Compound, Space group, Case, experiment, Functional, Remark, Result
tetragonal InSc2LaN4, P4/mmm, -, -, DFT-PBEsol, -, formation energy per atom -1.10 eV atom⁻¹
SrRhGa6, P4/mmm, -, -, PET-MAD-S 1.6 (machine-learned potential), -, average volume per atom 19.0 Å3/atom
Ca2CdSe2F2, P-4m2, -, -, DFT-PBEsol, -, average volume per atom 19.5 Å3/atom
orthorhombic TlKSe3, Cmc21, -, -, DFT (r2SCAN), -, calculated E_g 0.62 eV
wurtz-stannite GaCd2AgS4, -, -, band gap 2.15 eV (300 K), HISS, -, calculated E_g 2.80 eV
tetragonal BaSr4S5, I4/mmm, -, -, PET-OMAD-S (machine-learned potential), -, bulk modulus B_0 49 GPa
Ga5Al2As4Sb3, R3m, "-1.5% biaxial strain in the (10-10) plane, other dimensions held", -, DFT (r2SCAN), -, lowest zone-centre optic mode frequency (negative when imaginary) 31.63 cm⁻¹
trigonal RhCdTlI6, P312, -, -, hybrid DFT (HSE06), -, "calculated direct gap E_g,dir 2.145 eV"
monoclinic Bi3AuIn2, Cm, -, -, DFT (r2SCAN), -, Θ_D (elastic) 139.5 K
trigonal Al3CuNiCo, P3m1, biaxially strained by +1.6% in the (11-20) plane, -, SevenNet-0 (machine-learned potential), -, ΔE vs. the undeformed cell 3.492 meV atom⁻¹; mean biaxial stress (tension positive) 2.790 GPa
orthorhombic Mo5Sc, Cmmm, -, -, DFT (r2SCAN), -, ρ(300 K) 9.1 μΩ cm
KMg2Cd2As3, R-3m, -, -, PET-OMat-S (machine-learned potential), -, average volume per atom 26.5 Å3/atom
tetragonal Y2O2BrI, P4mm, [110]–[001] shear strain: +6.75%, -, HSE06+D3, -, calculated E_g 4.51 eV
rhombohedral Al2Ga3N3P2, R3m, -, -, r2SCAN+SOC, -, calculated E_g 0.00 eV
orthorhombic Au2Mn, Immm, keeping the MnPt2 lattice, "unstrained Au2Mn (tetragonal, I4/mmm): ordered moment 3.04 μB (for Mn, 290 K)", PBEsol+SOC, -, mean density of states in a window of roughly ±0.2 eV centred on E_F 0.466 states/eV per atom; highest spin moment of any atom 3.643 Bohr magnetons; largest single-atom μ_orb (magnitude) 0.018 Bohr magnetons
orthorhombic HfSr2Te4, Pbam, -, -, SevenNet-l3i5+D3(BJ) (machine-learned potential), without LO-TO splitting, highest phonon wavenumber at q = 0 (without LO–TO splitting) 151 cm⁻¹